DFT results

Cd3 In4 Mg4 Zn1 in #215 by DFT-r2SCAN => formation energy -0.06 eV per atom
half-Heusler MgPtSb in #216, ε_biax = -1% in the (110) plane by DFT-HSE06 => lowest optical phonon at the zone centre (negative if imaginary) 138.3 cm⁻¹
potassium tellurate in #139 by DFT-PBEsol (remark: without LO-TO splitting) => highest zone-center phonon frequency 701 cm⁻¹
tetradymite-type Bi2Te2Se in #166, uniaxially strained by -1.5% along [1-100] by PET-OMat-S+D3(BJ) (machine-learned potential) => energy relative to the unstrained cell 1.039 meV/atom, uniaxial stress, positive in tension -0.641 GPa
Cd4 Se5 Te1 Zn2 in #156, under 1 GPa by DFT-HSE06 => theoretical smallest direct gap 0.781 eV
ordered Zr0.5Ti0.5Si2 in #38 by DFT-HSE06 (remark: doubtful: it includes the strain energy of another functional's geometry) => formation energy -0.64 eV per atom
BaMoAsO6 in P312 by DFT-PBEsol (remark: doubtful; without LO-TO splitting) => highest zone-center phonon frequency 725 cm⁻¹
Cl1 H1 I1 K1 in #6 by DFT-PBEsol => shear modulus (Hill average) 2.68 GPa, Young's modulus (Hill average) 7.03 GPa, Poisson's ratio (Hill average) 0.310, longitudinal speed of sound in a polycrystal 2.042 km/s, transverse speed of sound in a polycrystal 1.071 km/s
zirconium ditelluride in #166, under 4.5 GPa by DFT (LDA) => density of states within about 0.2 eV of the Fermi level 0.399 states/eV per atom, mean Fermi velocity 6.269 10⁵ m/s
Sb1 Sn1 Te3 in #11, keeping the GeSbTe3 lattice by rVV10 (remark: doubtful) => density of states within about 0.2 eV of the Fermi level 0.471 states/eV per atom
Ge1 Mn1 Rh1 Ti1 in #216, keeping the TiMnRhSn lattice by DFT-r2SCAN (remark: doubtful) => lowest optical phonon at the zone centre (negative if imaginary) 128.6 cm⁻¹
Cu1 Ge2 Pd1 Sr1 in #119, under 12 GPa by DFT-r2SCAN => volume 17.2 Å³ per atom
B1 Ba1 Br1 O3 Pb1 in #143, ε_biax = +1.2% in the (0001) plane by DFT-PBEsol => static dielectric constant 9.7
Ag1 Au2 La1 Zn2 in #164 by mBEEF => density of states within about 0.2 eV of the Fermi level 0.522 states/eV per atom
Cu1 Li3 in #225 by r2SCAN+D3(BJ)-ATM => formation energy 0.05 eV per atom
Hf1 Ru1 Sn1 in #216 by DFT (LDA) => lowest optical phonon at the zone centre (negative if imaginary) 150.0 cm⁻¹
Cu1 Hf1 Ti1 in #107, uniaxially strained by -3% along [100] by DFT-r2SCAN => volume 16.7 Å³ per atom
Hf2TiSnC4 in P3m1 by SCAN+rVV10 => formation energy -0.15 eV per atom
low-pressure magnesium boron nitride, ε_biax = -0.75% in the (0001) plane by r2SCAN+rVV10 => energy relative to the unstrained cell 1.162 meV/atom, mean in-plane stress, positive in tension -1.841 GPa
SrCu2Si2 in Fmmm by PET-OMAD-S (machine-learned potential) => shear modulus (Hill average) 59.18 GPa, Young's modulus (Hill average) 144.4 GPa, elastic constant C11 170.0 GPa, elastic constant C12 31.22 GPa, elastic constant C13 52.35 GPa, elastic constant C33 162.3 GPa
Ca1 F6 Hg1 Sr1 in #44 by DFT-r2SCAN => volume 14.6 Å³ per atom
SrPbP in P4/nmm, at 3 GPa by DFT-r2SCAN => density of states within about 0.2 eV of the Fermi level 0.243 states/eV per atom
ScGaAlN3 in P3m1, -1% uniaxial strain along [1-100] by OFR2 => energy relative to the unstrained cell 1.265 meV/atom, uniaxial stress, positive in tension -4.045 GPa
Ag1 Ba1 Se3 Y1 in #63 by HISS+SOC => theoretical smallest direct gap 2.639 eV
Pt4NiHg in P4/mmm by DFT-HSE06 => density of states within about 0.4 eV of the Fermi level 0.424 states/eV per atom, spin polarisation near the Fermi level -13.78 %, largest spin moment on one atom 1.356 μB
B7P2As3Sb2 in R3m by GFN1-xTB (tight binding) => volume 13.7 Å³ per atom
PtCo4Pd in P2/m, on the lattice of MnCo4Pd by DFT-PBEsol => density of states within about 0.2 eV of the Fermi level 0.798 states/eV per atom, spin polarisation near the Fermi level -54.84 %, largest spin moment on one atom 1.781 μB
Pt1 V1 in #129 by OFR2 => volume 14.3 Å³ per atom [expt.: Pt1 V1 (P4/mmm): volume 14.08 Å³/atom (diffraction)]
Al4 Ni1 Rh1 Ru2 in #25, uniaxially strained by -2% along [100] by DFT-PBEsol => volume 12.7 Å³ per atom
Al2 As1 In1 P2 in #119 by DFT-r2SCAN => formation energy -0.58 eV per atom
Cu1 Mg4 Tl1 in #97 by DFT (LDA) => density of states within about 0.2 eV of the Fermi level 0.378 states/eV per atom
As3 B3 Ga1 Sb1 in #156 by DFT-HSE06 => formation energy 0.08 eV per atom